DFT results

LDA predicts that the (110) Heusler VMn₂Al surface (Fm-3m, no. 225) (4.1 Å film) (remark: doubtful: it includes the strain energy of another functional's geometry) has a surface energy of 2.94 J/m².

HSE06@PBE predicts that a sheet of Ge₂SSe (P2₁/m, no. 11) (3 layers) has a calculated smallest direct gap of 1.593 eV. Measurements on bulk Ge2SSe (alloy, Pnma) find a smallest direct gap of 1.38 eV (polarised absorption and photoreflectance).

GFN1-xTB (tight binding) gives GaAlP₂ (P3m1, no. 156) a volume of 21.9 Å³ per atom.

PBE+D2 predicts that 3R-molybdenum(IV) telluride has a volume of 25.4 Å³ per atom. Measurements on MoTe2 (P63/mmc) find a volume of 24.96 Å³/atom (diffraction).

PBE+D3(BJ) predicts that neutral v_{Se} (site 3 of 4) in NbMoSe₄ (P-3m1, no. 164) (36-atom cell) has a mean outward shift of the defect site's first shell of neighbours of 0.152 Å and a largest shift of a host atom of 0.228 Å.

PBE predicts that the (010) SnGeSb₂Te₅ surface (Cm, no. 8) (12.4 Å film) has an electron affinity of 4.00 eV.

PBE+D3(BJ) gives Hf2SSe2Te (Cm) a mean spacing of the layers of 6.270 Å.

PBEsol predicts that a (001)-oriented surface of PbGeO₃ (lead metagermanate) (C2/m, no. 12) (6.7 Å film) has an electron affinity of 3.93 eV.

PBEsol gives the (11-20) GeSiCSn surface (R3m, no. 160) (7.5 Å film) a mean distance to the nearest neighbour of 2.052 Å, a distance between the film's outermost nuclei of 6.771 Å and a shortest distance between two atoms of 1.792 Å.

WC predicts that neutral v_{Sn} in ZnSnO₃ (zinc tin trioxide) (R32, no. 155) (40-atom cell, from the pure elements) (remark: doubtful: it includes the strain energy of another functional's geometry) has a formation energy of 9.77 eV.

r²SCAN predicts that neutral v_{B} (site 4 of 5) in AlB₅As₆ (Pm, no. 6) (24-atom cell, from the pure elements) (remark: doubtful: it includes the strain energy of another functional's geometry) has a formation energy of 1.84 eV.

PBE gives the (11-20) surface of LiGaSe2 (R3m) (8.1 Å film) an ionization energy of 5.75 eV.